{"compound": "ε-GaTe", "space_group": "P-6m2", "method": "HSE06@PBE", "calculated lowest direct bandgap [eV]": 1.048, "observed": "GaTe (P63/mmc): smallest direct gap 1.45 eV (film, optical transmission)"}